Computed values

With MACE-MPA-0 (machine-learned potential), we obtain for B2 RhGa a volume per atom of 14.0 Å^3/atom. When RhGa (Pm-3m) is measured, the volume is 13.55 Å³/atom (diffraction).
With PBEsol, we obtain for delafossite SmCuO2 a volume per atom of 16.1 Å^3/atom. In the lab, it shows a volume of 16.51 Å³/atom (diffraction).
Calculations on PtZn8 (space group I4/mmm) with PBEsol yield a volume per atom of 13.8 Å^3/atom.
Calculations on CoPt2Cu2 (space group R-3m) with PBEsol yield a volume per atom of 12.9 Å^3/atom.
Calculations on Sr2AgAl (space group P2_1/m) with r2SCAN+D3(BJ)-ATM yield a volume per atom of 32.4 Å^3/atom.
Calculations on SrGa2S4 (space group I422) with HSE12 yield a volume per atom of 23.8 Å^3/atom.
Calculations on MnCo2Pb (space group Fm-3m) with SevenNet-0 (machine-learned potential) yield a volume per atom of 14.2 Å^3/atom.
With MEAM (force field), we obtain for CoNiAl12 (space group P-1) a volume per atom of 15.3 Å^3/atom.
With HSE06, we obtain for ordered Cs2PbCl2I1.5Br0.5 (space group Amm2) a volume per atom of 44.6 Å^3/atom.
Calculations on ordered CdSe0.5S0.5 (space group P-4m2) with PET-MAD-S 1.6+D3(BJ) (machine-learned potential) yield a volume per atom of 26.6 Å^3/atom.
Calculations on PbO (space group P6_3mc) with rVV10 yield a volume per atom of 21.8 Å^3/atom. In the lab, PbO (P4/nmm) shows a volume of 19.83 Å³/atom (295 K, diffraction).
Calculations on NbMoCo4 (space group P-3m1) with SevenNet-0 (machine-learned potential) yield a volume per atom of 12.5 Å^3/atom.